When unstrained Si (cubic, Fd-3m) is measured, the density is 2.33 g/cm³ (298 K). Calculations on monoclinic Si (C2/m) (+2.4% (010) biaxial strain) with DFT-HSE06 yield a unit-cell edge length a of 14.18 angstrom, a b of 3.805 angstrom, a unit-cell edge length c of 6.482 angstrom, a mass per unit volume of 2.149 g/cm³, a mean nearest-neighbour (NN) spacing of 2.367 angstrom and a distance from silicon to the closest atom in its first coordination shell of 2.342 angstrom.

With DFT-r2SCAN, we obtain for HFeOSe (Pm) (-3% biaxial strain in the (010) plane) a unit-cell edge length a of 5.735 angstrom, a unit-cell edge length c of 5.887 angstrom, a mass per unit volume of 4.743 g/cm³, a mean nearest-neighbour (NN) spacing of 1.616 angstrom, a distance from iron to the closest atom in its first coordination shell of 1.805 angstrom and a strain along the (010) plane normal of 1.719 %.

Calculations on trigonal La9Co2Sn3 (P-3m1) with DFT-r2SCAN yield a unit-cell edge length a of 7.380 angstrom, a unit-cell edge length c of 9.050 angstrom, a mass per unit volume of 6.707 g/cm³ and a mean nearest-neighbour (NN) spacing of 2.839 angstrom.

Calculations on orthorhombic LaCoGe2 (Cmcm) with DFT-r2SCAN yield a unit-cell edge length a of 4.317 angstrom, a b of 16.77 angstrom, a unit-cell edge length c of 4.235 angstrom, a mass per unit volume of 7.435 g/cm³ and a mean nearest-neighbour (NN) spacing of 2.542 angstrom.

With DFT-HSE06, we obtain for monoclinic MgAgGaTe3 (Cm) a unit-cell edge length a of 14.85 angstrom, a b of 4.433 angstrom, a unit-cell edge length c of 6.448 angstrom, a mass per unit volume of 5.077 g/cm³, a mean nearest-neighbour (NN) spacing of 2.674 angstrom and an angle between the a and c axes of the conventional cell of 115.6 degrees.

With DFT-r2SCAN, we obtain for tetragonal Pd6SbTe2 (I4mm) (under 2.5 GPa pressure) a unit-cell edge length a of 4.086 angstrom, a unit-cell edge length c of 20.21 angstrom, a mass per unit volume of 9.996 g/cm³, a mean nearest-neighbour (NN) spacing of 2.686 angstrom, a distance from palladium to the closest atom in its first coordination shell of 2.580 angstrom and a d_max from Pd to its first coordination shell of 2.898 angstrom.

Calculations on tetragonal ScAuIn5 (P4/mmm) (uniaxially strained by -1% along [001]) with DFT-r2SCAN yield a unit-cell edge length a of 4.770 angstrom, a unit-cell edge length c of 7.187 angstrom, a mass per unit volume of 8.287 g/cm³, a mean nearest-neighbour (NN) spacing of 2.932 angstrom, a distance from gold to the closest atom in its first coordination shell of 2.851 angstrom and a d_max from Au to its first coordination shell of 2.851 angstrom.

Calculations on trigonal CoAg4Cu5 (P3m1) with DFT-PBEsol yield a unit-cell edge length a of 2.694 angstrom, a unit-cell edge length c of 21.67 angstrom, a mass per unit volume of 9.856 g/cm³ and a mean nearest-neighbour (NN) spacing of 2.598 angstrom.

Calculations on tetragonal CaNiO2 (P4/mmm) (under 12 GPa pressure) with DFT-r2SCAN yield a unit-cell edge length a of 3.695 angstrom, a unit-cell edge length c of 3.077 angstrom, a mass per unit volume of 5.169 g/cm³, a mean nearest-neighbour (NN) spacing of 1.987 angstrom, a distance from calcium to the closest atom in its first coordination shell of 2.404 angstrom and a d_max from Ca to its first coordination shell of 2.404 angstrom.

Calculations on trigonal MgCd3SeTe3 (P3m1) (-3.6% (0001) biaxial strain) with DFT-HSE06 yield a unit-cell edge length a of 4.385 angstrom, a unit-cell edge length c of 15.29 angstrom, a mass per unit volume of 5.367 g/cm³, a mean nearest-neighbour (NN) spacing of 2.725 angstrom, a distance from magnesium to the closest atom in its first coordination shell of 2.739 angstrom and a d_max from Mg to its first coordination shell of 2.786 angstrom.

Calculations on a freestanding sheet of Ge2Bi2Se5 with DFT-HSE06 yield a unit-cell edge length a of 4.067 angstrom, a mean nearest-neighbour (NN) spacing of 2.826 angstrom and a thickness t measured between outermost atomic centres of 13.46 angstrom.

With DFT-r2SCAN, we obtain for hexagonal Pt2PbGa2 (P63/mmc) a unit-cell edge length a of 4.106 angstrom, a unit-cell edge length c of 13.29 angstrom, a mass per unit volume of 12.61 g/cm³ and a mean nearest-neighbour (NN) spacing of 2.602 angstrom.

Calculations on orthorhombic FeAl2 (Fddd) with DFT-PBEsol yield a unit-cell edge length a of 4.599 angstrom, a b of 7.702 angstrom, a unit-cell edge length c of 8.510 angstrom, a mass per unit volume of 4.839 g/cm³ and a mean nearest-neighbour (NN) spacing of 2.487 angstrom.

Calculations on MgRhZn2O6 (R3) (at 5 GPa) with DFT-r2SCAN yield a unit-cell edge length a of 5.093 angstrom, a unit-cell edge length c of 13.39 angstrom, a mass per unit volume of 5.862 g/cm³, a mean nearest-neighbour (NN) spacing of 1.939 angstrom and an average distance from the Rh site to its 6 nearest neighbors of 1.926 angstrom.

Experiment gives Ta3N5 (Cmcm) a = 3.886, b = 10.212, c = 10.262 Å (diffraction, on the paper's own axes). Experiment gives unstrained Ta3N5 (Cmcm) a density of 9.85 g/cm³. Calculations on orthorhombic Ta3N5 (uniaxially strained by +1.5% along [100]) with DFT-r2SCAN yield a unit-cell edge length a of 3.938 angstrom, a b of 10.21 angstrom, a unit-cell edge length c of 10.27 angstrom, a mass per unit volume of 9.858 g/cm³, a mean nearest-neighbour (NN) spacing of 2.003 angstrom and a distance from nitrogen to the closest atom in its first coordination shell of 1.948 angstrom.

With DFT-HSE06, we obtain for Sn3AsO4F3 (R3) a unit-cell edge length a of 12.37 angstrom, a unit-cell edge length c of 4.794 angstrom, a mass per unit volume of 4.327 g/cm³ and a mean nearest-neighbour (NN) spacing of 1.908 angstrom.